| Formula | Space group | Functional | Bulk modulus K [GPa] | experimental value |
|---|---|---|---|---|
| HfNH | R-3m | r2SCAN+rVV10 | 181 | - |
| hexagonal Na6ZnO4 | P6_3mc | r2SCAN | 62 | - |
| orthorhombic MgAl2S4 | Cmcm | r2SCAN | 35 | - |
| monoclinic Cu3VO4 | Cm | r2SCAN+U | 103 | - |
| orthorhombic Ba3InP3 | Cmce | r2SCAN | 42 | - |
| rhombohedral ScZrN2 | R-3m | r2SCAN | 237 | - |
| KNbTe2 | P31m | r2SCAN+rVV10 | 44 | - |
| tetragonal HgScTe | P4/nmm | r2SCAN | 59 | - |
| SrZrO3 | Pnma | r2SCAN | 160 | bulk modulus 157 GPa (powder, quoted from McKnight et al. and Knight and Bull) |
| Nb3Tc4Ga2 | I4/mmm | r2SCAN | 226 | - |
| ScTiH4 | P4/mmm | r2SCAN+rVV10 | 112 | - |
| O3-NiO2 | - | r2SCAN | 66 | - |
| tetragonal NaSr6In2O6 | I4/mmm | r2SCAN | 60 | - |
| tetragonal Ir2HfGa | I4/mmm | PBEsol | 239 | - |
| Tc | P63/mmc | r2SCAN | 322 | Tc (hcp, P63/mmc): bulk modulus 281 GPa (polycrystal, 298 K) |
| trigonal TlIn5P6 | P31m | r2SCAN+rVV10 | 68 | - |
| hexagonal Ta5Ir3O | P6_3/mcm | r2SCAN | 286 | - |
| orthorhombic Li2PdO2 | Immm | PBEsol | 99 | - |
| monoclinic Cu2CdPtO4 | C2/m | r2SCAN+rVV10 | 140 | - |
| hexagonal MgHf2N3 | P6_3/mmc | r2SCAN | 212 | - |
| monoclinic Cs2Ga2TaO5(AsO4) | P2_1/m | r2SCAN | 64 | - |
| triclinic BaPbLa2Ga2O8 | P-1 | r2SCAN | 96 | - |
| triclinic Li2TeO3 | P-1 | r2SCAN+D4 | 25 | - |
| orthorhombic HfNb11In2Sb2 | Fmm2 | r2SCAN | 164 | - |
| rhombohedral Sr2Pr3As4Br | R-3m | r2SCAN+rVV10 | 53 | - |
| monoclinic Tm3O4F | C2/m | r2SCAN | 79 | - |
| hexagonal Al10As4S9 | P6_3 | r2SCAN+rVV10 | 43 | - |
| IrGaGe | P4mm | r2SCAN | 147 | - |
| monoclinic PtPo7O16 | C2 | PBEsol | 108 | - |
| monoclinic Ga3N2O2F11 | C2/m | r2SCAN+rVV10 | 69 | - |
| KSc4SbS4 | P63/mmc | r2SCAN | 70 | - |
| Ta2Ru4ZnSi | P4/mmm | r2SCAN+rVV10 | 276 | - |